Calculated properties

crystal, space group, system, observed, functional, remark, result
tetrafluorosilane, No. 15, -, -, rVV10, doubtful, hole mass (harmonic mean over directions) 7.028 m_e
Ir5P5Ta4, No. 82, -, -, mBJ, doubtful, mean electron effective mass 0.53 electron masses
F6HgRe, No. 148, -, -, DFT (r2SCAN), -, reflectance at 589 nm 0.240 %; refractive index at 589 nm 1.024; extinction coefficient at 589 nm 0.096; refractive index at 193 nm 1.236; extinction coefficient at 193 nm 0.874
SSe3SnZr, No. 8, "under biaxial strain of +1.6% in the (100) plane, other dimensions fixed", -, HISS, doubtful, theoretical smallest direct gap 0.935 eV
Al2BIn2P5, No. 8, -, -, PET-MAD-S 1.6 (machine-learned potential), -, shear modulus (Hill average) 47.44 GPa; Young's modulus (Hill average) 119.7 GPa; Poisson's ratio (Hill average) 0.262; Vickers hardness (empirical estimate) 7.164 GPa; longitudinal speed of sound in a polycrystal 6.328 km/s; transverse speed of sound in a polycrystal 3.594 km/s
B6GaInN8, No. 25, under an applied pressure of 1 GPa, -, GFN1-xTB (tight binding), doubtful: it relaxed to a cell whose proportions differ from the given one's by over 8%, theoretical smallest direct gap 1.697 eV
titanium(IV) selenide, No. 186, under an applied pressure of 4 GPa, "TiSe2 (1T, normal state (1x1x1), P-3m1) at ambient pressure: band gap = 0.08 eV (300 K, ARPES)", r2SCAN+D3(BJ), -, theoretical band gap 0.00 eV
C7H8N4Te, No. 4, biaxially strained by -1% in the (010) plane, -, r2SCAN+D3(BJ), doubtful, mean electron effective mass 4.27 electron masses
TiSiGe, Amm2, -, -, r2SCAN+SOC, -, density of states within about 0.2 eV of the Fermi level 0.249 states/eV per atom
AuCu3S2, No. 155, under uniaxial strain of +3% in the [0001] direction, -, N12-SX, -, theoretical smallest direct gap 2.205 eV
Cd3SbBr3, Pm-3m, -3.6% biaxial strain in the (111) plane, -, N12, -, "density of states within about 0.2 eV of the Fermi level 0.162 states/eV per atom; energy relative to the unstrained cell 13.80 meV/atom; mean in-plane stress, positive in tension -2.087 GPa"
NaScSe2, No. 156, at the lattice parameters of CuScSe2, -, hybrid DFT (HSE06), doubtful, mean electron effective mass 0.92 electron masses
C4Nb6TaW, No. 156, under an applied pressure of 4 GPa, -, MS0, -, density of states within about 0.4 eV of the Fermi level 0.386 states/eV per atom
C8H6N2O2Se4, No. 2, -, -, r2SCAN+D3(BJ)-ATM, -, theoretical smallest direct gap 0.904 eV
Au3Ir, No. 221, -, -, DFT-LDA, -, elastic constant C44 77.63 GPa; Poisson's ratio (Hill average) 0.420
C4H8Cl2N8Zn, P21/c, -, -, DD-RSH-CAM, -, theoretical band gap 8.01 eV
In2AlGaS4, C2, at 6 GPa, -, DFT (PBEsol), -, volume 19.5 Å³ per atom
Ag2Br2HgI2, No. 1, -, -, r2SCAN-L, -, formation energy -0.50 eV per atom
B2 VRu, Pm-3m, -, volume = 13.50 Å³/atom (diffraction), DFT (PBEsol), -, volume 13.1 Å³ per atom
Mo2ZnN, P63/mmc, -, -, DFT (PBEsol), -, bulk modulus 236 GPa
Co3GeSi2Ti3, No. 174, -, -, DFT (PBEsol), -, volume 12.8 Å³ per atom
Cu3AgTiTe4, I222, "-2.4% biaxial strain in the (001) plane, other dimensions held", -, PET-OMAD-S (machine-learned potential), -, "energy relative to the unstrained cell 11.32 meV/atom; mean in-plane stress, positive in tension -3.323 GPa"
Ba3Bi4In2, No. 12, -, -, DFT (r2SCAN), -, formation energy -0.82 eV per atom
HfS2Se4Ta2, No. 156, biaxially strained by +1.5% in the (0001) plane, -, r2SCAN+D3(BJ), -, "density of states within about 0.2 eV of the Fermi level 0.590 states/eV per atom; energy relative to the unstrained cell 6.534 meV/atom; mean in-plane stress, positive in tension 3.098 GPa"
HfMoS6Sn, No. 156, under an applied pressure of 2 GPa, -, HISS, -, density of states within about 0.2 eV of the Fermi level 0.142 states/eV per atom
Zr3Si2GeN8, Cm, at 10 GPa, -, DFT (PBEsol), -, hole mass (harmonic mean over directions) 0.930 m_e
AgAl2Pd6, No. 69, -, -, r2SCAN+rVV10, -, formation energy -0.54 eV per atom
AlGa3O14Sn4, No. 1, at the lattice parameters of AlGa3Ge4O14, -, DFT (PBEsol), "doubtful: a control may not isolate what it is meant to, or may not be quite as described", mean electron effective mass 0.25 electron masses
HfSe4Ta, No. 164, -, -, MS-PBEl, -, density of states within about 0.2 eV of the Fermi level 0.392 states/eV per atom
face-centered cubic argon, -, "under biaxial strain of +1.6% in the (111) plane, other dimensions fixed", -, HSE06+D3, -, mean distance to the nearest neighbour 3.939 Å; shortest distance from Ar to its first shell of neighbours 3.939 Å; longest distance from Ar to its first shell of neighbours 3.981 Å
WNbPt2, Cmmm, -, -, BEEF-vdW, -, bulk modulus 251 GPa
CrCu2GeSe4, No. 121, -, -, hybrid DFT (HSE06), -, net magnetic moment 0.50 μB per atom